DFT results

formula, space group, case, theory, remark, result, observed
monoclinic SnGe2Pb2, No. 8, -, WC, doubtful: it includes the strain energy of another functional's geometry, formation energy 0.19 eV/atom, -
hexagonal CsCaScF6, No. 174, -, HSE06, -, formation energy -3.70 eV/atom, -
hexagonal LaAgAs, No. 194, -, PBEsol, -, formation energy -0.83 eV/atom, -
trigonal Al6As5Sb, No. 156, -, HSE06, -, computed band-gap energy 1.35 eV, -
rhombohedral In5Al2As4P3, No. 160, +4.5% [1-100]/[0001] shear strain, AK13, -, computed direct band gap 1.276 eV, -
Ga2GeSe, I-42d, -, PET-MAD-S 1.6 (machine-learned potential), -, bulk elastic modulus 61 GPa, -
triclinic CsVTeSe2, No. 2, -, MACE-MPA-0 (machine-learned potential), -, bulk elastic modulus 11 GPa, -
Mg2Hg4TeSe5, Cm, -, HSE06, -, maximum zone-centre phonon frequency ω_max of the modelled cell 283.3 cm⁻¹; ΔE_mix vs. Imm2 MgHg2Te3 and Imm2 MgHg2Se3 14.04 meV/atom, -
monoclinic HgCN2, No. 14, "[001] axis strained by +2.4%, remaining dimensions unchanged", rVV10, -, lowest Γ-point phonon frequency excluding acoustic modes (imaginary reported as negative) 32.34 cm⁻¹, -
cubic CuBC4N4, No. 215, +2.4% isotropic strain within the (111) plane, HSE06, -, computed direct band gap 4.911 eV, -
tetragonal Ba2IrO4, No. 139, -, r2SCAN, -, computed band-gap energy 0.00 eV, "Ba2IrO4 (I4/mmm): band gap = 0.11 eV (film, 295 K, optical absorption edge)"
tetragonal RbYF4, No. 123, -, PBEsol, -, "lowest Γ-point phonon frequency excluding acoustic modes (imaginary reported as negative) 92.64 cm⁻¹; κ_l,avg (300 K) 3.861 W/m·K; in-plane (⊥ c) lattice thermal conductivity at 300 K 4.517 W/m·K; lattice thermal conductivity in the c direction at 300 K 2.549 W/m·K; orientation-averaged phonon thermal conductivity at 300 K for isotopically pure material 3.866 W/m·K", -